Calculated properties

1. silver selenide [Pnma]: r2SCAN ΔE_f -0.12 eV per atom; vs experimental value: Ag2Se (P212121): formation enthalpy = -9 kcal/mol (298 K)
2. InIrTb [P-62m]: r2SCAN+rVV10 ΔE_f -0.82 eV per atom
3. Bi6Rh7Ca4 [Im-3m]: r2SCAN ΔE_f -0.56 eV per atom
4. GaZnNi [P4_2/mmc]: r2SCAN+rVV10 ΔE_f -0.28 eV per atom
5. cubic pyrochlore calcium pyroniobate: r2SCAN+rVV10 ΔE_f -3.21 eV per atom; vs experimental value: Ca2Nb2O7 (P21): formation enthalpy = -3346 kJ/mol (298.15 K)
6. AuCd2 [Fm-3m]: r2SCAN ΔE_f -0.19 eV per atom
7. CrK4O4 [P-1]: r2SCAN ΔE_f -1.86 eV per atom
8. In4HgSe3 [Pmn2_1]: HSEsol ΔE_f -0.36 eV per atom
9. AgVP2Te6 [P1]: r2SCAN+rVV10 ΔE_f -0.12 eV per atom
10. Ti(CO3)2 [P21/c], no spin: r2SCAN ΔE_f -1.97 eV per atom
11. GaZnNb4C2 [P-6m2]: r2SCAN ΔE_f -0.52 eV per atom
12. NaBa3O [Amm2]: r2SCAN ΔE_f -1.09 eV per atom
13. InAsSe [Pm]: r2SCAN+rVV10 ΔE_f -0.38 eV per atom
14. Nb12CsS16 [P-3], ISPIN = 1: r2SCAN ΔE_f -1.35 eV per atom
15. WCdMg2O6 [R3]: r2SCAN ΔE_f -2.42 eV per atom
16. AlBiSe3 [Ama2]: r2SCAN+rVV10 ΔE_f -0.69 eV per atom